Calculations on Ag3Zn3SnGe (Pm, #6) (on the lattice of Pd3Zn3SnGe) with DFT-PBE yield a density of electronic states g(E) within roughly 0.2 eV on either side of the Fermi level of 0.299 states/eV per atom.
With PET-MAD-S 1.6 (machine-learned potential), we obtain for YIn4N5 (I4/m) (-1.5% biaxial strain in the (001) plane) a strain energy per atom of 5.907 meV per atom and an avg. in-plane stress (+ = tension) of -5.006 GPa.
Calculations on a sheet of MgPbO2 (-1.5% biaxial strain in its plane) with rSCAN (remark: doubtful) yield an ionization potential of 4.40 eV.
Calculations on PdAu4Cu3Sn4 (C2/m, #12) (-3.6% uniaxial strain along [001]) with DFT (LDA) (remark: doubtful) yield a strain energy per atom of 9.406 meV per atom.
Calculations on ZrWC2 (P-6m2, #187) with DFT-PBEsol yield an a-axis lattice constant of 3.034 angstrom, a lattice constant c of 5.776 angstrom, a density of 10.79 g/cm^3, a mean NN distance of 2.231 angstrom, a distance from zirconium to the closest atom in its first coordination shell of 2.356 angstrom and a first-shell Zr bond distance (max.) of 2.356 angstrom.
With rSCAN, we obtain for PbGeSi4N8 (R3m, #160) a harmonic average of the effective mass of holes over crystal directions of 0.979 mₑ.
With DFT (LDA), we obtain for a 2D sheet of ordered In0.5Ga0.5S (on the lattice of InGaSe2) (remark: doubtful) an E_vac − E_CBM of 5.21 eV.
Calculations on Mg3PSb (P3m1, #156) (at 4 GPa) with DFT-PBEsol (remark: without LO-TO splitting) yield a maximum zone-center phonon frequency (no LO-TO splitting) of 325 cm⁻¹.
Calculations on In2Ga2NAs3 (Pm, #6) with MACE-MPA-0+D3(BJ) (machine-learned potential) yield a V/N of 21.9 Å^3/atom.
Calculations on Hf2Sn2SeS7 (P1, #1) with GLLB-SC (remark: doubtful) yield an average electron effective mass of 0.74 mₑ.
With RPBE, we obtain for MnAg (Pm-3m, #221) (on the lattice of CdAg) a bulk modulus K of 32 GPa.
Calculations on BaSrTi2O6 (BST50) (I4mm, #107) (+1.2% biaxial strain in the (001) plane) with DFT-r2SCAN (remark: doubtful) yield a harmonic average of the effective mass of holes over crystal directions of 1.190 mₑ.
With PET-OMAD-S (machine-learned potential), we obtain for Ga3PO7 (R3m, #160) (+2% biaxial strain in the (0001) plane) a V/N of 11.4 Å^3/atom. When unstrained Ga3PO7 (R3m) is measured, the volume is 10.98 Å³/atom (293 K, diffraction).
Calculations on Fe2PtPd (Pmmm, #47) (on the lattice of Fe2PtNi) with WC yield a density of electronic states g(E) within roughly 0.2 eV on either side of the Fermi level of 0.621 states/eV per atom, a mean carrier speed at the Fermi energy of 4.525 10⁵ m/s, a spin polarisation near the Fermi level of -23.42 % and a max. atomic spin moment ms of 2.680 μB.
Calculations on TaZrS3Te (P3m1, #156) (on the lattice of TaMoS3Te) with optB88-vdW yield a density of electronic states g(E) within roughly 0.2 eV on either side of the Fermi level of 0.743 states/eV per atom.
With Tersoff (force field), we obtain for GaAs (gallium(III) arsenide) (+1.5% biaxial strain in the (001) plane) a strain energy per atom of 4.106 meV per atom and an avg. in-plane stress (+ = tension) of 1.899 GPa.
Calculations on AuCdIn8 (C222, #21) with SevenNet-l3i5 (machine-learned potential) (remark: without LO-TO splitting) yield a maximum zone-center phonon frequency (no LO-TO splitting) of 127 cm⁻¹.
With DFT-PBEsol, we obtain for HfO2 (hafnia) (Pbcn, #60) a calculated minimum direct energy gap of 4.722 eV. When HfO2 (monoclinic, P21/c) is measured, the smallest direct gap is 5.61 eV (powder, 300 K, diffuse reflectance).
With WC, we obtain for CaAl2HfO6 (Imm2, #44) (at 3 GPa) a calculated minimum direct energy gap of 4.087 eV.
Calculations on 15R-silicon carbide (+1.5% shear strain between [0001] and [11-20]) with DFT-PBEsol (remark: doubtful) yield an average electron effective mass of 0.35 mₑ. Experimentally, unstrained SiC (15R, R3m) has an electron mass of 1 m_e.
Calculations on PbZnTe2 (P-4m2, #115) with DFT-PBEsol yield a V/N of 36.0 Å^3/atom.
Calculations on ordered In0.5Ga0.5As (P3m1, #156) (-0.8% biaxial strain in the (0001) plane) with DFT-PBEsol (remark: without LO-TO splitting) yield a maximum zone-center phonon frequency (no LO-TO splitting) of 252 cm⁻¹.
With DFT-r2SCAN, we obtain for Na2NiCl4 (I41/amd) (spins alternating (001) planes) a V/N of 22.9 Å^3/atom.
With CHGNet 0.3.0+D3(BJ) (machine-learned potential), we obtain for ceria (CeO2) (Fm-3m) (+1% biaxial strain in the (111) plane) a V/N of 13.5 Å^3/atom. Experimentally, unstrained CeO2 (Fm-3m) has a volume of 13.19 Å³/atom (295 K, diffraction).
Calculations on Rb2SrV2O7 (I4/mmm, #139) with DFT-r2SCAN yield a net spin moment of 0.00 μ_B/atom.
With DFT-PBE, we obtain for MoPt5 (Cm, #8) (+2% biaxial strain in the (001) plane) a calculated energy gap of 0.00 eV.
With DFT (LDA), we obtain for zinc-blende GaP (F-43m) (remark: without LO-TO splitting) a maximum zone-center phonon frequency (no LO-TO splitting) of 368 cm⁻¹. Measurements on it find a highest zone-centre phonon of 367 cm⁻¹ (zinc blende, Raman spectroscopy).
Calculations on PdB (Pnma, #62) with DFT-PBEsol yield a V/N of 10.2 Å^3/atom.
With rev-vdW-DF2, we obtain for Mo4SeTe7 (P3m1) (+1% biaxial strain in the (0001) plane) (remark: doubtful) an average electron effective mass of 0.78 mₑ.
Calculations on ordered Si2.5Ge0.5C2 (Imm2, #44) (-2% uniaxial strain along [010]) with PET-OMat-S (machine-learned potential) yield a V/N of 11.9 Å^3/atom.
Calculations on a 2D sheet of InSbSeTe2 with DFT-PBE (remark: doubtful) yield a harmonic average of the effective mass of holes over crystal directions of 0.393 mₑ.
With DFT-PBEsol, we obtain for ordered Hf0.5Zr0.5C (P4/mmm, #123) (-1.2% uniaxial strain along [001]) (remark: without LO-TO splitting) a maximum zone-center phonon frequency (no LO-TO splitting) of 585 cm⁻¹.